Calculated properties

BaTeF6 (Fdd2, No. 43), under uniaxial strain of +2% in the [010] direction
functional: DFT-r2SCAN
unit-cell parameter a: 15.04 Å
cell length b: 15.51 Å
lattice parameter c: 8.848 Å
density ρ: 4.879 g/cm3
mean nearest-neighbor separation: 2.125 Å
shortest Ba–neighbor distance in the first coordination shell: 2.614 Å
expt.: BaTeF6 (Fdd2): a = 15.059, b = 15.206, c = 9.005 Å (diffraction, on the paper's own axes)

In2PAs (R3m, No. 160)
functional: DFT-PBE
unit-cell parameter a: 4.294 Å
lattice parameter c: 21.05 Å
density ρ: 4.973 g/cm3
mean nearest-neighbor separation: 2.607 Å

CaMnAsBi (I4/mmm, No. 139), biaxial ε∥ = +1.5%, (001) plane
functional: DFT-PBE
unit-cell parameter a: 4.400 Å
lattice parameter c: 20.61 Å
density ρ: 6.308 g/cm3
mean nearest-neighbor separation: 2.898 Å
shortest Ca–neighbor distance in the first coordination shell: 3.340 Å
maximum distance from Ca to its first-shell neighbors: 3.414 Å

Fe4VC2Si (I4/mcm, No. 140)
functional: DFT-PBE
unit-cell parameter a: 5.579 Å
lattice parameter c: 9.889 Å